DFT results

Li6Ba2Mg [C2/m] was studied in r2SCAN+rVV10, where its volume per atom equals 30.9 Å³ per atom.
ullmannite-type IrBiSe was studied in HSE06+D3, where its volume per atom equals 20.1 Å³ per atom.
Ga<sub>2</sub>Ca<sub>2</sub>Se<sub>2</sub>S<sub>3</sub> [P1, no. 1] was studied in HSE06, where its volume per atom equals 25.2 Å³ per atom.
Within r²SCAN, Al<sub>5</sub>C<sub>3</sub>N [P6<sub>3</sub>/mmc, no. 194] is found to have a volume per atom of 11.1 Å³ per atom. As measured, Al5C3N (P63mc) has a volume of 11.22 Å³/atom (diffraction).
Within r²SCAN, ThSiTe [I4/mmm, no. 139] is found to have a volume per atom of 26.9 Å³ per atom.
Within r²SCAN, Zr<sub>16</sub>Hf<sub>16</sub>MgN<sub>32</sub> [R3m, no. 160] (non-spin-polarized) is found to have a volume per atom of 12.0 Å³ per atom.
CdSb<sub>2</sub>O<sub>6</sub> [P-31m, no. 162] was studied in r²SCAN, where its volume per atom equals 12.8 Å³ per atom.
Cu<sub>3</sub>MgSc<sub>2</sub> [P-3m1, no. 164] was studied in r²SCAN, where its volume per atom equals 16.4 Å³ per atom.
Within r²SCAN, TiCdLi<sub>2</sub>O<sub>4</sub> [P4<sub>1</sub>22, no. 91] is found to have a volume per atom of 10.0 Å³ per atom.
Co<sub>2</sub>Sc<sub>5</sub> [C2/c, no. 15] was studied in r²SCAN, where its volume per atom equals 19.6 Å³ per atom.
Within r²SCAN, Ag<sub>17</sub>Pt<sub>9</sub>Sb [R3m, no. 160] is found to have a volume per atom of 16.6 Å³ per atom.
Within r²SCAN, TlGd<sub>2</sub> [P6<sub>3</sub>/mmc, no. 194] is found to have a volume per atom of 29.1 Å³ per atom. In the lab, it shows a volume of 28.34 Å³/atom (diffraction).